Simulation summary

Task: estimate the PBEsol result for Fe3Ni (#123).
Answer: net magnetic moment μ 2.07 μB/atom

Q: What does PBE give for ZrN (zirconium(III) nitride) (#194)?
A: The mean atomic volume is 12.1 Å3/atom.
In the lab, ZrN (Fm-3m) shows a volume of 11.99 Å³/atom (diffraction).

Q: What does PBE give for LiY3Pd2Cd2 (#166)?
A: The mean atomic volume is 24.1 Å3/atom.

Task: estimate the PBEsol result for cubic Laves phase yttrium dialuminide (remark: without LO-TO splitting).
Answer: highest Γ-point phonon frequency 398 cm^-1

Task: estimate the SevenNet-0 (machine-learned potential) result for ZnIn6SiN8 (#156).
Answer: frequency of the lowest Γ-point optical mode (negative values denote imaginary frequencies) 65.60 cm^-1

Q: What does PBEsol give for Ge3Sb2Se3Te3 (#12) (biaxial ε_∥ = +1.6%, (001) plane)?
A: The DOS near E_F (about ±0.4 eV) is 0.281 states/eV per atom, the strain energy is 4.268 meV per atom and the average in-plane stress (tensile positive) is 1.625 GPa.

Task: estimate the HSE06@PBE result for Ag2CdSiSe4 (#40).
Answer: calculated band-gap energy 1.20 eV

Task: estimate the PBE result for Cu3Al5 (Pm).
Answer: shortest Al nearest-neighbour distance 2.564 Å and longest Al bond length in the first coordination shell 2.954 Å

Q: What does r2SCAN give for Ruddlesden-Popper distrontium stannate (#139) ((001)-plane biaxial strain: +2%, cell clamped out of plane)?
A: The average nearest-neighbor distance ⟨d_NN⟩ is 2.169 Å, the shortest O nearest-neighbour distance is 2.061 Å and the longest O bond length in the first coordination shell is 2.072 Å.

Task: estimate the PBE+U result for GdVO3 (#14).
Answer: formation energy per atom -3.24 eV/atom

Task: estimate the rev-vdW-DF2 result for ordered W0.5Mo0.5Te2 (#187) (at 1.5 GPa).
Answer: frequency of the lowest Γ-point optical mode (negative values denote imaginary frequencies) 28.83 cm^-1

Task: estimate the AM05 result for CaMgAsBr (#25) (remark: doubtful).
Answer: directional harmonic mean hole mass ⟨1/m_h*⟩⁻¹ 1.842 m_0

Task: estimate the PBE result for β-trisilicon tetranitride (#176).
Answer: formation energy per atom -1.09 eV/atom
When it is measured, the formation enthalpy is -828 kJ/mol (powder, 298.15 K, fluorine combustion calorimetry).

Task: estimate the LDA result for LiMg6MnO8 (P4/mmm).
Answer: net magnetic moment μ 0.25 μB/atom

Q: What does PBE+D3 give for a sheet of GeC?
A: The frequency of the lowest Γ-point optical mode (negative values denote imaginary frequencies) is 297.6 cm^-1.

Task: estimate the PBE result for Mn3SnN (#166) (biaxial ε_∥ = +0.5%, (0001) plane).
Answer: lattice strain Δd/d_0 of the (0001) planes -0.261 %

Task: estimate the r2SCAN result for ZrNb2MoN4 (#8) (biaxial ε_∥ = +3%, (100) plane).
Answer: DOS near E_F (about ±0.2 eV) 0.259 states/eV per atom, strain energy 29.14 meV per atom and average in-plane stress (tensile positive) 13.77 GPa

Q: What does PBEsol give for ordered FeGe1.5Si0.5 (#42) (shear strain of +3% between the [001] and [010] directions)?
A: The net magnetic moment μ is 0.00 μB/atom.

Q: What does PET-OMat-S (machine-learned potential) give for CuCd2Zn3O6 (#156)?
A: The compression modulus is 110 GPa.

Q: What does r²SCAN+rVV10 give for PbSe2O5 (lead diselenite) (#14) (-1.5% axial strain along [010] at fixed cross-section)?
A: The calculated band-gap energy is 3.55 eV.

Task: estimate the HSE06@PBE result for AlBN2 (P-3m1).
Answer: calculated band-gap energy 3.40 eV

Q: What does PBE give for PbSi2CGe2 (#44)?
A: The mean atomic volume is 22.1 Å3/atom.

Q: What does PBEsol give for NbGeSb (#129) (+3% strain applied along the [110] axis)?
A: The unit-cell edge length a is 3.751 Å, the c is 8.133 Å, the density is 8.344 g/cm3, the average nearest-neighbor distance ⟨d_NN⟩ is 2.733 Å, the shortest Ge nearest-neighbour distance is 2.610 Å and the longest Ge bond length in the first coordination shell is 2.741 Å.

Q: What does optB86b-vdW give for NiZnSn2 (P-3m1)?
A: The formation energy per atom is -0.18 eV/atom.